According to DFT-PBEsol, Ga2AlP3 [P3m1, No. 156] has a Hill-averaged shear modulus G_H of 50.53 GPa, a VRH Young's modulus of 126.7 GPa, a c11 of 162.3 GPa, a c12 of 52.18 GPa and a c13 of 42.40 GPa.

At the DFT (LDA) level, ordered Cd0.5Hg0.5Se [P-4m2, No. 115] shows a Hill-averaged shear modulus G_H of 15.24 GPa, a VRH Young's modulus of 42.03 GPa, a highest phonon frequency at q = 0 for the cell used in the calculation of 191.5 cm-1, a mixing enthalpy with respect to F-43m HgSe and F-43m CdSe of 4.198 meV atom⁻¹, a Poisson's ratio from the Hill-averaged bulk and shear moduli of 0.379 and a speed of sound (longitudinal, polycrystalline) of 3.330 km/s.

At the PET-OMAD-S (machine-learned potential) level, B1 rubidium chloride (under 1 GPa pressure) shows a Hill-averaged shear modulus G_H of 9.00 GPa, a VRH Young's modulus of 23.70 GPa, a c11 of 50.74 GPa, a c12 of 6.85 GPa, a c44 of 4.46 GPa and a Poisson's ratio from the Hill-averaged bulk and shear moduli of 0.316. In experiments on RbCl (Fm-3m) at ambient pressure, the shear modulus is 7.8 GPa, the C12 is 6.2 GPa (single crystal, 300 K) and the Poisson's ratio is 0.297 (isotropic average of measured elastic constants). In experiments on RbCl (cubic, Fm-3m) at ambient pressure, the Young's modulus is 21 GPa (polycrystal, 293 K) and the C11 is 36.1 GPa (298 K). In experiments on RbCl (rocksalt, Fm-3m) at ambient pressure, the C44 is 4.8 GPa.

At the DFT-PBE level, Li8Se3S [Pm-3m] shows a Hill-averaged shear modulus G_H of 27.61 GPa, a VRH Young's modulus of 65.75 GPa, a highest phonon frequency at q = 0 for the cell used in the calculation of 468.9 cm-1, a mixing enthalpy with respect to Fm-3m Li2S and Fm-3m Li2Se of 4.845 meV atom⁻¹, a Poisson's ratio from the Hill-averaged bulk and shear moduli of 0.191 and a speed of sound (longitudinal, polycrystalline) of 5.300 km/s.

According to DFT-PBEsol, antiperovskite Sc3InC [Pm-3m] has a Hill-averaged shear modulus G_H of 87.77 GPa, a VRH Young's modulus of 206.2 GPa, a c11 of 230.7 GPa, a c12 of 42.94 GPa, a c44 of 83.91 GPa and a Poisson's ratio from the Hill-averaged bulk and shear moduli of 0.174.

According to DFT (LDA), antifluorite dipotassium selenide has a Hill-averaged shear modulus G_H of 9.34 GPa, a VRH Young's modulus of 24.43 GPa, a c11 of 34.73 GPa, a c12 of 14.36 GPa and a c44 of 8.82 GPa.

According to DFT-PBEsol, gallium monoarsenide (GaAs) has a Hill-averaged shear modulus G_H of 43.06 GPa, a VRH Young's modulus of 107.0 GPa, a c11 of 109.4 GPa, a c12 of 49.24 GPa and a c44 of 54.78 GPa. Experimentally, it has a shear modulus of 46.6 GPa, a Young's modulus of 118 GPa, a C11 of 118.8 GPa (single crystal, 300 K), a C12 of 53.8 GPa (zinc blende, 300 K) and a C44 of 59 GPa (zincblende).

At the DFT-PBEsol level, ordered Sc0.5Al0.5N [P4/nmm, No. 129] shows a Hill-averaged shear modulus G_H of 173.2 GPa, a VRH Young's modulus of 412.9 GPa, a c11 of 454.6 GPa, a c12 of 56.70 GPa and a c13 of 140.0 GPa.

According to PET-OMAD-S (machine-learned potential), wolframite-type scandium orthotantalate has a Hill-averaged shear modulus G_H of 71.10 GPa, a VRH Young's modulus of 187.9 GPa, a highest phonon frequency at q = 0 for the cell used in the calculation of 808.1 cm-1, a Poisson's ratio from the Hill-averaged bulk and shear moduli of 0.322, a speed of sound (longitudinal, polycrystalline) of 6.240 km/s and a transverse sound velocity v_t of the polycrystalline aggregate of 3.199 km/s.

According to DFT-PBEsol, rock salt magnesium monosulfide [Fm-3m, No. 225] (+4.5% shear, axes [110] and [001]) has a Hill-averaged shear modulus G_H of 54.84 GPa, a VRH Young's modulus of 133.4 GPa, an elastic strain energy of 5.994 meV atom⁻¹, a tangential stress of 2.439 GPa and a Poisson's ratio from the Hill-averaged bulk and shear moduli of 0.217.

At the PET-OMAD-S (machine-learned potential) level, ScAgSn [F-43m, No. 216] shows a Hill-averaged shear modulus G_H of 34.39 GPa, a VRH Young's modulus of 90.20 GPa, a c11 of 109.3 GPa, a c12 of 64.97 GPa, a c44 of 46.13 GPa and a Poisson's ratio from the Hill-averaged bulk and shear moduli of 0.311.

At the DFT-PBEsol level, cassiterite (tin(IV) oxide) shows a Hill-averaged shear modulus G_H of 87.22 GPa, a VRH Young's modulus of 227.0 GPa, a c11 of 227.9 GPa, a c12 of 161.9 GPa, a c13 of 142.6 GPa and a c33 of 402.0 GPa. Experimentally, it has a shear modulus of 98 GPa (polycrystal, ultrasonic), a Young's modulus of 263 GPa (298 K), a C11 of 262 GPa (single crystal, ultrasonic pulse superposition), a C12 of 177 GPa (single crystal, ultrasonic pulse superposition), a C13 of 155.5 GPa (cassiterite (rutile structure), 298 K) and a C33 of 449.6 GPa (cassiterite (rutile structure), 298 K).

At the DFT-PBEsol level, NaYSe2 [R-3m, No. 166] shows a Hill-averaged shear modulus G_H of 26.55 GPa, a VRH Young's modulus of 65.64 GPa, a c11 of 92.03 GPa, a c12 of 24.36 GPa and a c13 of 22.72 GPa.

According to DFT-PBEsol, B1 strontium monoselenide has a Hill-averaged shear modulus G_H of 29.45 GPa, a VRH Young's modulus of 72.96 GPa, a c11 of 108.6 GPa, a c12 of 15.49 GPa and a c44 of 21.49 GPa.

At the DFT-PBEsol level, RbO3Cl [R3m, No. 160] shows a Hill-averaged shear modulus G_H of 9.82 GPa, a VRH Young's modulus of 24.62 GPa, a c11 of 39.25 GPa, a c12 of 12.98 GPa and a c13 of 12.24 GPa.

At the DFT-PBEsol level, Ca2ZnN2 [I4/mmm, No. 139] shows a Hill-averaged shear modulus G_H of 48.10 GPa, a VRH Young's modulus of 122.1 GPa, a c11 of 161.0 GPa, a c12 of 35.61 GPa and a c13 of 44.26 GPa.

At the PET-OMAD-S (machine-learned potential) level, O3-sodium cobalt oxide [R-3m, No. 166] shows a Hill-averaged shear modulus G_H of 84.73 GPa, a VRH Young's modulus of 214.3 GPa, a c11 of 311.6 GPa, a c12 of 95.73 GPa, a c13 of 90.36 GPa and a c33 of 213.4 GPa.

According to PET-OMAD-S (machine-learned potential), ordered Hf0.75Ti0.25 [Pm-3m, No. 221] has a Hill-averaged shear modulus G_H of 21.38 GPa, a VRH Young's modulus of 59.54 GPa, a highest phonon frequency at q = 0 for the cell used in the calculation of 140.8 cm-1, a mixing energy relative to Hf and Ti in the Fm-3m structure of 20.10 meV atom⁻¹ and a Poisson's ratio from the Hill-averaged bulk and shear moduli of 0.392.

At the DFT-PBEsol level, rubidium fluoride (RbF) [Fm-3m, No. 225] (keeping the CsF lattice) shows a Hill-averaged shear modulus G_H of 8.43 GPa, a VRH Young's modulus of 19.83 GPa, a c11 of 17.20 GPa, a c12 of 6.73 GPa and a c44 of 11.60 GPa. Measurements on unstrained RbF (NaCl structure, Fm-3m) find a Young's modulus of 33.35 GPa (polycrystal, 298 K, Voigt-Reuss-Hill average of single-crystal constants, from single-crystal elastic constants) and a C11 of 55.25 GPa (single crystal, 298 K, adiabatic, ultrasonic). Measurements on unstrained RbF (NaCl type, Fm-3m) find a C12 of 14.49 GPa (single crystal, 300 K, adiabatic) and a C44 of 9.3 GPa (single crystal, 298 K). Measurements on unstrained RbF (rock salt, Fm-3m) find a shear modulus of 12.74 GPa (single crystal, 300 K, Hill average from single-crystal constants, ultrasonic pulse).

At the DFT (LDA) level, cadmium(II) telluride (CdTe) shows a Hill-averaged shear modulus G_H of 15.03 GPa, a VRH Young's modulus of 40.68 GPa, a c11 of 58.34 GPa, a c12 of 40.18 GPa, a c44 of 21.07 GPa and a Poisson's ratio from the Hill-averaged bulk and shear moduli of 0.353. As measured, CdTe (F-43m) has a shear modulus of 14.2 GPa, a Young's modulus of 38.4 GPa, a C11 of 53.3 GPa (zinc blende), a C12 of 36.5 GPa (single crystal, 293 K, ultrasonic), a C44 of 20.4 GPa (cubic) and a Poisson's ratio of 0.4.

According to DFT-PBEsol, powellite (calcium molybdenum oxide) has a Hill-averaged shear modulus G_H of 36.58 GPa, a VRH Young's modulus of 95.56 GPa, a c11 of 144.6 GPa, a c12 of 65.54 GPa and a c13 of 49.20 GPa. Experimentally, it has a shear modulus of 40 GPa, a Young's modulus of 103 GPa, a C11 of 145 GPa (tetragonal 4/m, single crystal), a C12 of 68.61 GPa (single crystal) and a C13 of 44.6 GPa (single crystal).

According to PET-OMAD-S (machine-learned potential), zinc monoselenide (ZnSe) has a Hill-averaged shear modulus G_H of 27.78 GPa, a VRH Young's modulus of 72.56 GPa, a c11 of 85.27 GPa, a c12 of 50.92 GPa, a c44 of 38.34 GPa and a Poisson's ratio from the Hill-averaged bulk and shear moduli of 0.306. In experiments on it, the shear modulus is 29.1 GPa, the Young's modulus is 75.4 GPa (polycrystal, ultrasonic pulse-echo overlap), the C11 is 85 GPa (cubic, single crystal, 298 K), the C12 is 52.4 GPa (zinc blende), the C44 is 39.84 GPa (zinc blende) and the Poisson's ratio is 0.28 (polycrystal, CVD).

According to DFT-PBEsol, YScSb2 [P4/mmm, No. 123] has a Hill-averaged shear modulus G_H of 37.36 GPa, a VRH Young's modulus of 94.58 GPa, a highest phonon frequency at q = 0 for the cell used in the calculation of 199.8 cm-1, a mixing enthalpy with respect to Fm-3m YSb and Fm-3m ScSb of 34.84 meV atom⁻¹, a Poisson's ratio from the Hill-averaged bulk and shear moduli of 0.266 and a speed of sound (longitudinal, polycrystalline) of 4.468 km/s.

At the PET-OMAD-S (machine-learned potential) level, K4Mg4Sb3P [I4mm, No. 107] shows a Hill-averaged shear modulus G_H of 14.87 GPa, a VRH Young's modulus of 36.56 GPa, a highest phonon frequency at q = 0 for the cell used in the calculation of 291.9 cm-1, a mixing enthalpy with respect to P4/nmm KMgSb and P4/nmm KMgP of 12.4 meV atom⁻¹, a Poisson's ratio from the Hill-averaged bulk and shear moduli of 0.229 and a speed of sound (longitudinal, polycrystalline) of 3.734 km/s.

According to PET-MAD-S 1.6 (machine-learned potential), Ti2PtAl [P3m1, No. 156] has a Hill-averaged shear modulus G_H of 29.69 GPa, a VRH Young's modulus of 82.72 GPa, a c11 of 144.5 GPa, a c12 of 125.4 GPa, a c13 of 91.67 GPa and a c33 of 273.6 GPa.

At the DFT-PBEsol level, zinc blende beryllium selenide [F-43m, No. 216] (-2.4% [110] uniaxial strain) shows a Hill-averaged shear modulus G_H of 54.61 GPa, a VRH Young's modulus of 134.8 GPa, an elastic strain energy of 4.678 meV atom⁻¹, a uniaxial stress (+ tensile, − compressive) of -3.545 GPa and a Poisson's ratio from the Hill-averaged bulk and shear moduli of 0.234.

At the EAM (force field) level, AlPb3 [Pm-3m, No. 221] shows a Hill-averaged shear modulus G_H of 13.65 GPa, a VRH Young's modulus of 37.76 GPa, a highest phonon frequency at q = 0 for the cell used in the calculation of 116.8 cm-1, a Poisson's ratio from the Hill-averaged bulk and shear moduli of 0.384, a speed of sound (longitudinal, polycrystalline) of 2.710 km/s and a transverse sound velocity v_t of the polycrystalline aggregate of 1.178 km/s.

At the DFT-PBEsol level, CdZn2Se3 [I-4m2] shows a Hill-averaged shear modulus G_H of 22.74 GPa, a VRH Young's modulus of 60.56 GPa, a c11 of 96.33 GPa, a c12 of 31.52 GPa and a c13 of 50.81 GPa.

According to SevenNet-l3i5 (machine-learned potential), WNbAlC [P-6m2, No. 187] has a Hill-averaged shear modulus G_H of 67.26 GPa, a VRH Young's modulus of 178.4 GPa, a c11 of 242.3 GPa, a c12 of 115.6 GPa, a c13 of 135.4 GPa and a c33 of 296.4 GPa.

At the PET-OMAD-S (machine-learned potential) level, B2 AlNi [Pm-3m] shows a Hill-averaged shear modulus G_H of 61.54 GPa, a VRH Young's modulus of 163.1 GPa, a c11 of 187.7 GPa, a c12 of 139.6 GPa, a c44 of 113.2 GPa and a highest phonon frequency at q = 0 for the cell used in the calculation of 332.1 cm-1. As measured, it has a shear modulus of 71.5 GPa (B2, 298 K), a Young's modulus of 206 GPa (B2), a C11 of 212 GPa, a C12 of 143.2 GPa (B2) and a C44 of 116 GPa.

At the PET-OMAD-S (machine-learned potential) level, ordered CaTe0.5Se0.5 [P4/mmm, No. 123] shows a Hill-averaged shear modulus G_H of 28.18 GPa, a VRH Young's modulus of 70.35 GPa, a highest phonon frequency at q = 0 for the cell used in the calculation of 214.8 cm-1, a mixing enthalpy with respect to Fm-3m CaSe and Fm-3m CaTe of 43.12 meV atom⁻¹, a Poisson's ratio from the Hill-averaged bulk and shear moduli of 0.248 and a speed of sound (longitudinal, polycrystalline) of 4.476 km/s.

At the DFT-PBE level, rock salt lead monoselenide [Fm-3m, No. 225] (under 6 GPa pressure) shows a Hill-averaged shear modulus G_H of 32.69 GPa, a VRH Young's modulus of 85.13 GPa, a c11 of 181.7 GPa, a c12 of 16.80 GPa, a c44 of 15.57 GPa and a Poisson's ratio from the Hill-averaged bulk and shear moduli of 0.302. Experiment gives PbSe (Fm-3m) at ambient pressure a shear modulus of 25.3 GPa (300 K, from measured sound speeds, ultrasonic pulse-echo), a Young's modulus of 64.8 GPa, a C11 of 123.7 GPa (300 K) and a Poisson's ratio of 0.29 (300 K, from measured sound speeds, ultrasonic pulse-echo). Experiment gives PbSe (rock salt, Fm-3m) at ambient pressure a C12 of 19.7 GPa (77.4 K) and a C44 of 15.9 GPa (298 K).